Calculated properties

ScMg2Ag (space group F-43m) was studied in r²SCAN, where its volume equals 20.1 Å³ per atom.

Within r²SCAN, Y15TiGe16O56 (space group Cm, monoclinic) is found to have a volume of 11.0 Å³ per atom.

Cu16Cd7Sn8WTe16S16 (space group Cm, monoclinic) was studied in r2SCAN+rVV10, where its volume equals 25.0 Å³ per atom.

Within HSE06, ScSbO4 (space group C2/c, monoclinic) is found to have a volume of 11.2 Å³ per atom.

NaSr7Rh8Te8O48 (space group C2, monoclinic) was studied in r²SCAN, where its volume equals 14.0 Å³ per atom.

Within r²SCAN, the Gd-Au-In compound GdAuIn (space group P-62m, hexagonal) is found to have a volume of 23.3 Å³ per atom. Experimentally, it has a volume of 22.73 Å³/atom (diffraction).

Ru2TaIn (space group P4/mmm) was studied in r²SCAN, where its volume equals 16.1 Å³ per atom.

Within r²SCAN, ZrVAl (space group Amm2) is found to have a volume of 17.6 Å³ per atom.

Y2CdTe (yttrium cadmium telluride) (space group Cmcm, orthorhombic) was studied in r²SCAN, where its volume equals 28.3 Å³ per atom.

Within HSE06, 10H-ZnS (space group P63mc) is found to have a volume of 20.0 Å³ per atom. Experimentally, it has a volume of 19.76 Å³/atom (10-layer polytype, diffraction).

Within r2SCAN+rVV10, CdZn2O3 (cadmium zinc oxide) (space group Cc, monoclinic) is found to have a volume of 13.0 Å³ per atom.

Within r2SCAN+rVV10, Zr4SiC2 (space group Cmcm, orthorhombic) is found to have a volume of 16.1 Å³ per atom.

Zr4Cu4Si4As4H (space group P4mm, tetragonal) (spin-restricted) was studied in r²SCAN, where its volume equals 15.4 Å³ per atom.

Within r2SCAN+rVV10, Ta7S12 (tantalum sulfide) (space group C2/m, monoclinic) is found to have a volume of 18.5 Å³ per atom.

Within r2SCAN+rVV10, In16Nb15TcO48 (space group R3) (no spin) is found to have a volume of 15.6 Å³ per atom.

Al2Te2Se (space group Cc, monoclinic) was studied in r2SCAN+rVV10, where its volume equals 29.9 Å³ per atom.

MgZr5N6 (magnesium zirconium nitride) (space group C2/m, monoclinic) was studied in PBEsol, where its volume equals 11.6 Å³ per atom.

Within r²SCAN, SrTa4O11 (strontium tantalum oxide) (space group P6322, hexagonal) is found to have a volume of 13.1 Å³ per atom. In experiments on SrTa4O11 (P6322), the volume is 13.05 Å³/atom (295 K, diffraction).

Hf2Sb2H (space group P-4m2, tetragonal) was studied in r²SCAN, where its volume equals 19.0 Å³ per atom.

Ag16PtIn15Te24Se8 (space group P1) was studied in r2SCAN+rVV10, where its volume equals 31.6 Å³ per atom.

ordered Rb0.5Li1.5Se (space group C2/m, monoclinic) was studied in r2SCAN+rVV10, where its volume equals 22.9 Å³ per atom.

Ba5Ru2O10 (barium ruthenium oxide) (space group P63/mmc, hexagonal) was studied in r²SCAN, where its volume equals 16.2 Å³ per atom. In the lab, Ba5Ru2O10 (P63/mmc) shows a volume of 16.32 Å³/atom (293 K, diffraction).

Within PBEsol, ZrTaSb (space group I4/mmm) is found to have a volume of 20.5 Å³ per atom.

antiperovskite Co3PdN was studied in r²SCAN, where its volume equals 10.9 Å³ per atom.

Within r²SCAN, CsCuO (space group Cmcm) is found to have a volume of 26.1 Å³ per atom. As measured, it has a volume of 25.60 Å³/atom (diffraction).

Within r²SCAN, Sc2FeAl4Si2 (space group I4/mmm) is found to have a volume of 16.6 Å³ per atom.

Within r²SCAN, the Zr-Zn compound ZrZn (space group Pm-3m, cubic) is found to have a volume of 18.4 Å³ per atom. In experiments on it, the volume is 18.56 Å³/atom (diffraction).

Within r²SCAN, Th3Mn2Ge7 (thorium manganese germanide) (space group Cmmm, orthorhombic) is found to have a volume of 20.3 Å³ per atom.

Within B3LYP, Lu7Bi8MnO32 (lutetium bismuth manganese oxide) (space group C2, monoclinic) is found to have a volume of 13.6 Å³ per atom.

Within r²SCAN, NaAsS2 (space group P21/c, monoclinic) is found to have a volume of 23.6 Å³ per atom. Measurements on it find a volume of 23.00 Å³/atom (diffraction).

the Fe-Ni compound Fe4Ni (space group R-3m, rhombohedral) was studied in r2SCAN+rVV10, where its volume equals 11.5 Å³ per atom.

Sr3Fe2O4Cl2 (space group I4/mmm, tetragonal) was studied in r²SCAN, where its volume equals 16.5 Å³ per atom.